First-principles data

Compound; Symmetry; System; Theory; Remark; Result; experiment
Ba2Ni7F18; P-1; -; PBE+U; -; "cell parameter a 6.996 Å; b lattice parameter 7.305 Å; c 7.537 Å"; a = 6.937, b = 7.229, c = 7.456 Å (diffraction, on the paper's own axes)
NaCl-type NaBr; -; (001) biaxial strain, ε = -1.2%; GW (G0W0@PBE); -; calculated energy band gap 6.80 eV; unstrained NaBr (NaCl structure, Fm-3m): band gap = 7.5 eV (approximate value)
ordered Sn0.5Ge0.5S; Pmn21; applied [001]–[100] shear of +1.8%; rev-vdW-DF2; -; "mean nearest-neighbour distance 2.556 Å; shortest Sn–neighbor distance in the first coordination shell 2.661 Å; d_max from Sn to its first coordination shell 2.670 Å"; -
ordered ZnS0.5Se0.5; R3m; [0001] axis strained uniaxially by -1.2%; DFT-PBEsol; -; atomic volume 20.7 A^3/atom; -
TiTaCN; P4/mmm; -; TPSS; -; "DOS near EF (about ±0.2 eV) 0.346 states/eV per atom; mean Fermi velocity ⟨vF⟩ 7.950 10⁵ m/s"; -
InSrSi2; P4/mmm; at a pressure of 0.5 GPa; DFT-PBE; -; atomic volume 22.6 A^3/atom; -
AuAlSn2; P-3m1; -; WC; without LO-TO splitting; ω_max(Γ) 310 cm^-1; -
ordered Hf0.25Zr0.5Ti0.25N; P4mm; -; DFT-PBE; -; "density 8.403 g/cm3; mean nearest-neighbour distance 2.196 Å; cell parameter a 3.193 Å; c 9.008 Å; mean distance d_avg of the 6 nearest atoms from the Ti site 2.235 Å"; -
ordered In0.5Ga0.5AlO3; R3; (0001) biaxial strain, ε = +0.8%; HSE06@PBE; -; calculated energy band gap 4.37 eV; -
NbCrN2; R-3m; -; LDA (VWN); -; "DOS near EF (about ±0.2 eV) 0.496 states/eV per atom; mean Fermi velocity ⟨vF⟩ 5.127 10⁵ m/s; electron spin polarization in an energy window around EF -8.63 %; maximum site-projected spin moment 1.672 Bohr magnetons"; -
LuAlO3; C2/m; at 2 GPa; DFT-PBE; -; "cell parameter a 11.27 Å; b lattice parameter 3.125 Å; c 6.769 Å; density 7.191 g/cm3; mean nearest-neighbour distance 1.958 Å; shortest O–neighbor distance in the first coordination shell 1.784 Å"; LuAlO3 (perovskite, Pnma) at ambient pressure: density = 8.3 g/cm³ (single crystal, Ce-activated)
ordered InSe0.5S0.5; P-6m2; -; SevenNet-l3i5 (machine-learned potential); doubtful: it includes the strain energy of another functional's geometry; heat of formation -0.52 eV atom⁻¹; -
Ga4InAlP4As2; Cm; under biaxial strain of +2% in the (100) plane, other dimensions fixed; MACE-MPA-0 (machine-learned potential); -; "strain energy per atom 10.19 meV per atom; average in-plane stress (tensile positive) 3.395 GPa"; -
Li2SbAsO6; R-3; R-3 order with 100% unlike pairs; SCAN; -; heat of formation -1.82 eV atom⁻¹; -
ordered CdSe0.5Te0.5; P3m1; -; BLYP; -; atomic volume 35.1 A^3/atom; -
ordered In0.75Ga0.25Se; P3m1; under uniaxial strain of -1.5% in the [1-100] direction, other dimensions fixed; MACE-MPA-0+D3(BJ) (machine-learned potential); -; "strain energy per atom 1.469 meV per atom; σ (uniaxial, tension positive) -1.099 GPa"; -
ZnCu3O4; Pm-3m; -; DFT (LDA); doubtful: it includes the strain energy of another functional's geometry; heat of formation -0.96 eV atom⁻¹; -
Pt8PI; P-4; -; DFT-PBE; -; atomic volume 16.9 A^3/atom; -
ZnCoSiO4; Imma; (100) biaxial strain, ε = +2%; DFT-PBEsol; -; magnetic moment per atom 0.00 μB per atom; -
AlYIn2O6; P3m1; at 9 GPa; GW (G0W0@PBE); -; calculated smallest valence-to-conduction band gap at the same k-point 3.323 eV; -
MgSnN2; P3m1; at 5 GPa; PET-OMAD-S (machine-learned potential); -; atomic volume 13.5 A^3/atom; -
ordered Si2.5Ge0.5N4; Pm; (100) biaxial strain, ε = -2.4%; GFN1-xTB (tight binding); -; calculated energy band gap 4.13 eV; -
AuCu2; I4/mmm; -; DFT-PBEsol; -; atomic volume 13.3 A^3/atom; -
Zr2Hf4CP5; Cm; -; DFT-PBE; -; DOS near EF (about ±0.4 eV) 0.375 states/eV per atom; -
Al2YLaO6; I-42m; under biaxial strain of +1.6% in the (001) plane, other dimensions fixed; DFT-PBEsol; -; "mean nearest-neighbour distance 2.008 Å; shortest O–neighbor distance in the first coordination shell 1.885 Å; d_max from O to its first coordination shell 1.930 Å"; -
SnZrPb2O6; Fm-3m; -; AM05; -; atomic volume 13.8 A^3/atom; -
Bi2NbO6; Pbca; -; DFT-r2SCAN; -; atomic volume 13.7 A^3/atom; volume = 13.63 Å³/atom (295 K, diffraction)
orthorhombic CaHfO3; Pnma; -; DFT (LDA); -; d_max from Hf to its first coordination shell 2.060 Å; -
AlCuNb2; Pmmm; (001) biaxial strain, ε = +0.5%; PET-OMat-S (machine-learned potential); -; atomic volume 16.1 A^3/atom; -
Ti3ScN4; Pm-3m; under biaxial strain of +2% in the (001) plane, other dimensions fixed; PET-OMAD-S (machine-learned potential); -; "strain energy per atom 13.44 meV per atom; average in-plane stress (tensile positive) 10.60 GPa"; -
CaZnC2O6; R-3; -; DFT-r2SCAN; -; atomic volume 10.8 A^3/atom; -
Li2Ga2Se3S; Cm; +1% biaxial strain in the (001) plane; DFT-PBEsol; -; atomic volume 22.2 A^3/atom; -